Simulation summary

compound & space group & system & functional & remark & result & experimental value \\
\hline
CoNbSn half-Heusler (110) surface & - & no spin & r2SCAN meta-GGA & - & E_surf 2.3 J m-2 & - \\
yttrium selenide (Y₃Se₄) & C2/m & - & r²SCAN+rVV10 & - & density 5.21 g/cc; formation energy with respect to competing phases 38 meV atom⁻¹; E_coh per atom 5.55 eV atom⁻¹; D(EF) 0.21 per eV per atom & - \\
RbCeTe2 & R-3m & - & r²SCAN+rVV10 & - & V/N 40 Å³/atom & volume = 39.57 Å³/atom (diffraction) \\
iridium silicide (Ir₃Si₅) & P2₁/c & - & r2SCAN meta-GGA & - & B0 203 GPa & - \\
bismuth manganese gallium oxide (BiMnGaO₅) & Pbam & - & r²SCAN+U & - & largest site-resolved magnetic moment 2.60 μ_B; magnetization 0.00 T; min(E_non-FM) − EFM -5 meV per magnetic atom & - \\
calcium platinum germanide (CaPtGe) & Pnma & - & r2SCAN meta-GGA & - & lowest mode Grüneisen parameter among Γ-point phonons above 50 cm⁻¹ 0.70; −∂ln ω/∂ln V of the highest-frequency phonon at Γ 1.83; pressure coefficient of the highest zone-center phonon frequency 4.42 cm⁻¹ per GPa; maximum zone-center phonon frequency without the nonanalytic correction 238 cm-1; pressure coefficient of the highest-frequency Raman mode 4.42 cm⁻¹ per GPa; bulk modulus from hydrostatic compression 98 GPa & - \\
palladium tin sulfide (PdSnS) & P2₁3 & (110) slab & r2SCAN meta-GGA & - & E_surf 0.9 J m-2 & - \\
platinum aluminum oxide (Pt₂AlO₆) & P4₂/mnm & - & r2SCAN meta-GGA & the magnetic order is undecided & magnetization M 0.1 Bohr magnetons per atom & - \\
intermetallic FeNi₇ & Fm-3m & - & r2SCAN meta-GGA & - & largest site-resolved magnetic moment 3.13 μ_B; magnetization 1.09 T; spin polarization ratio at the Fermi energy (absolute value) 67 %; min(E_non-FM) − EFM 61 meV per magnetic atom & - \\
LiMgPO4 & Pnma & - & BSE on r²SCAN & - & O K-edge linear dichroism 1.68 Mb; E_CBM − E_peak for the first O K-edge XANES peak (BSE) 0.5 eV & - \\
CuAlTe2 & I-42d & - & r²SCAN+rVV10 with independent particles and HSE06's gap, where absorption reaches 1 per μm & - & photon energy at which the absorption coefficient reaches 1 μm⁻¹ 2.36 eV & - \\
intermetallic Fe₁₃Co₃ & P4/mmm & - & r2SCAN meta-GGA & - & average interband ε2 from 800 to 2500 nm 24.2; spectrally averaged (700–1350 nm) volume-normalised absorption of a small nanosphere in water 5.9 μm² per μm³; spectrally averaged (400–700 nm) volume-normalised absorption of a small nanosphere in water 14.2 μm² per μm³ & - \\
PbTi3O7 & P21/m & - & HSE06 hybrid DFT & - & computed smallest direct gap 3.79 eV; density 5.77 g/cc; formation energy with respect to competing phases -3 meV atom⁻¹ & density = 5790 kg/m³, or 5.79 g/cm³ (monoclinic) \\
intermetallic Mn₆FeCo₅ (101) surface & Immm & - & r2SCAN meta-GGA & - & vacuum work function 4.0 eV & - \\
barium palladium germanide (Ba₂PdGe₃) & Fmmm & - & r2SCAN meta-GGA & - & B0 55 GPa & - \\
B2 RhSm (110) surface & - & - & r2SCAN meta-GGA & - & vacuum work function 3.4 eV & - \\
zirconium trisulfide & P2₁/m & - & r²SCAN+D4 & - & lattice thermal conductivity along the most conductive direction at 300 K (dispersion-corrected r2SCAN) 23.4 W/m·K & - \\
BaO₆SrWZn & F-43m & - & HSE06 hybrid DFT & - & computed smallest direct gap 4.65 eV; computed band-gap energy (incl. SOC) 4.52 eV; density 7.29 g/cc; formation energy with respect to competing phases 16 meV atom⁻¹ & BaO6SrWZn (Fm-3m): band gap = 3.5 eV (powder, 295 K, diffuse reflectance) \\
hafnium tin oxide (HfSnO₄) & P2/c & - & G0W0 from r²SCAN (with r²SCAN's spin-orbit coupling added) & - & minimum vertical band gap from one-shot GW with spin-orbit coupling 5.79 eV; computed Eg,dir − Eg (G0W0+SOC) 0.07 eV & - \\
hafnium zirconium carbide (HfZr₂C₂) & C2/c & - & r²SCAN, at 300 K with vibrations & - & r2SCAN volume at 300 K including vibrational effects 15.59 Å³/atom & - \\
calcium titanium oxide (Ca₆TiO₈) & Fm-3m & - & HSE06 hybrid DFT & - & highest zone-centre vibrational wavenumber from HSE06, excluding the LO shift 601 cm-1; band strength A of the most intense infrared absorption with the HSE06 hybrid functional 4368 km/mol per formula unit; HSE06 total integrated infrared absorption intensity per unit volume 56.21 km/mol per Å³; HSE06 intensity of the strongest IR band as a share of the total IR intensity 37 %; position of the strongest IR peak (HSE06) 251 cm-1 & - \\
CaC2-type barium peroxide & - & - & PBE0 & - & computed smallest direct gap 4.48 eV; density 5.67 g/cc; formation energy with respect to competing phases -207 meV atom⁻¹ & density = 5.43 g/cm³ (tetragonal) \\
calcium acid pyrophosphate & C2/c & - & r²SCAN+rVV10 & - & ΔHf -2.4 eV atom⁻¹ & - \\
Ag₂SiTe₄Zn & I-4 & - & Boltzmann equation in r²SCAN+rVV10 & - & off-diagonal share of the lattice thermal conductivity at 300 K from r2SCAN Boltzmann transport 9.12 %; ratio of maximum to minimum directional lattice thermal conductivity at 300 K from the Boltzmann transport equation with the r2SCAN functional 1.08; lattice contribution to the thermal conductivity along the least conducting axis at 300 K, calculated by solving the BTE with the r²SCAN functional 0.96 W/m·K; average relative linewidth ⟨Γ/ω⟩ at 300 K from the r2SCAN phonon Boltzmann equation 3.84 %; average κL at 300 K (BTE, r2SCAN) 1.01 W/m·K & - \\
titanium chromium arsenide (TiCrAs₂) & Pmma & (211) slab & r2SCAN meta-GGA & - & vacuum work function 4.5 eV & - \\
potassium zirconium tin fluoride (KZrSnF₇) & Pmna & gap: G0W0, wavelength: 589, thickness: 500 & r²SCAN with independent particles and G0W0's gap & - & spread in the absorption edge across light polarizations 0.04 eV; abs. coeff. (589 nm) 0.00 per μm; maximum theoretical power conversion efficiency (PCE) of a solar absorber layer 500 nm thick 0.0 %; high-frequency dielectric constant ε∞ in the independent-particle approximation 2.36; νd 65.3 & - \\
intermetallic NaIn₂Ga & P4/mmm & - & DFT (PBEsol) & - & ΔHf -0.1 eV atom⁻¹ & - \\
C15b Cu₅Zr (311) surface & - & - & r2SCAN meta-GGA & - & E_surf 1.9 J m-2 & - \\
intermetallic YPt₂In & P6₃/mmc & - & r2SCAN meta-GGA & - & width of the energy window where the principal components of Re ε differ in sign 0.00 eV; C* value in CIELAB colour space 6; L* value 76; a* (CIE 1976 L*a*b*) 1; colour coordinate b* 6; lowest plasma energy ħω_p over all polarisations 4.15 eV & - \\
half-Heusler MgNiSb & F-43m & - & r²SCAN, from the Fermi surface & - & average Drude plasma frequency 5.93 eV & - \\
intermetallic YPt₇Al₂ (114) surface & I4/mmm & - & r²SCAN+rVV10 & - & E_surf 2.0 J m-2 & - \\
Ag6ZnIn2 & Cmcm & (110) surface & r2SCAN meta-GGA & - & E_surf 0.7 J m-2 & - \\